DFT results

r2SCAN meta-GGA run on cubic SrF2 (Fm-3m), (110) surface, 8.2 Å film finished: electron affinity = 0.6 eV
vdW-DF-cx run on SiSn (Imm2), (100) facet, H-capped slab of thickness 8.4 Å finished: electron affinity = 3.5 eV
DFT (PBEsol) run on YSc2AlN4 (Cm), (010) facet, 7.9 Å thick layer finished: electron affinity = 2.9 eV
PBEsol+D3 run on LaAlO3 (I4/mcm), (100) facet, 8.1 Å thick layer finished: electron affinity = 2.4 eV
r2SCAN meta-GGA run on β-H2CdO2, sheet, 4 ML finished: electron affinity = 2.1 eV
r2SCAN+D3(BJ) run on In6Se5S (Cm), sheet, 1-layer finished: electron affinity = 4.2 eV
DFT (PBEsol) run on Ta2O5 (Cmmm), (110) facet, 7.4 Å thick layer finished: electron affinity = 4.0 eV; vs expt.: Ta2O5 (phase not stated): electron affinity 3.3 eV
rev-vdW-DF2 run on ScInSe3 (P3m1), sheet, 1-layer (remark: doubtful) finished: electron affinity = 4.2 eV
revPBE run on Cr2O5 (Pmmn), sheet, 2 layers (remark: doubtful) finished: electron affinity = 5.7 eV
DFT (PBEsol) run on SnGeSeTe (R3m), (11-20) facet, 8.4 Å thick layer finished: electron affinity = 4.1 eV
DFT (PBEsol) run on Sn4SO3, sheet (remark: doubtful) finished: electron affinity = 3.5 eV
r2SCAN+D3(BJ) run on BiSbTe3, neutral Te vacancy (next to 3 Bi and 3 Sb) in a sheet, 35-atom cell finished: electron affinity = 4.2 eV
WC run on rock salt CsCl, (110) facet, 22.5 Å thick layer finished: electron affinity = 0.6 eV
DFT (PBEsol) run on AlBNAs (R3m), (11-20) facet, 4.9 Å thick layer finished: electron affinity = 4.6 eV
r2SCAN meta-GGA run on MgZn2O3 (Imm2), (010) facet, 9.8 Å thick layer finished: electron affinity = 4.0 eV
DFT (PBEsol) run on cinnabar-type HgSe, (10-10) facet, 9.8 Å thick layer finished: electron affinity = 4.6 eV
DFT (PBE) run on GaAl4As5 (Imm2), (100) facet, 6.0 Å thick layer finished: electron affinity = 5.1 eV
r2SCAN+rVV10 run on cubic Cs3AlF6, (110) facet, 13.0 Å thick layer finished: electron affinity = 1.0 eV
DFT (PBE) run on Sc2AlN3 (Cmc21), (100) facet, 10.6 Å thick layer finished: electron affinity = 1.2 eV
HSE06@PBE run on GaN, (001) film, roughly 8 Å in thickness, outermost Ga sites occupied by Al finished: electron affinity = 2.3 eV
HSE06 hybrid DFT run on AlS, tin-for-aluminum substitution in a sheet, 1 of 18 replaced (remark: doubtful) finished: electron affinity = 3.8 eV
HSE06 hybrid DFT run on CrPS4 (C2/m), sheet, 1 layer finished: electron affinity = 4.4 eV
PBE+D3(BJ) run on pyrite-type ZnSe2 (Pa-3), (110) surface, 8.8 Å film finished: electron affinity = 4.2 eV
optB88-vdW run on Sc3AlN4 (C2/m), (010) surface, 4.6 Å film finished: electron affinity = 3.1 eV
PW91 run on wurtzite ZnO (P63mc), (10-10) facet, 11.2 Å thick layer finished: electron affinity = 5.0 eV; vs expt.: electron affinity 4.6 eV ((10-10) face)
LAK run on HfMoN2O2 (C2/m), (110) facet, 11.2 Å thick layer finished: electron affinity = 4.4 eV
TPSS run on GeSiO4 (Cmmm), (100) facet, 12.3 Å thick layer finished: electron affinity = 4.9 eV
DFT (PBEsol) run on Sn2Ge2Se3Te (Pm), sheet, 1-layer (remark: doubtful) finished: electron affinity = 3.7 eV
DFT (PBE) run on MnBi2Se2Te2 (R-3m), sheet, 1-layer finished: electron affinity = 4.5 eV
DFT-LDA run on InCl (Cmcm), (100) facet, 4.3 Å thick layer finished: electron affinity = 3.1 eV
r2SCAN+rVV10 run on alpha-TiCl3, sheet, 2 ML finished: electron affinity = 5.1 eV
HSE03 run on cuprite (Cu2O), (111) facet, 7.3 Å thick layer finished: electron affinity = 3.9 eV; vs expt.: Cu2O (cuprite, Pn-3m): electron affinity 3.1 eV (300 K, approximate)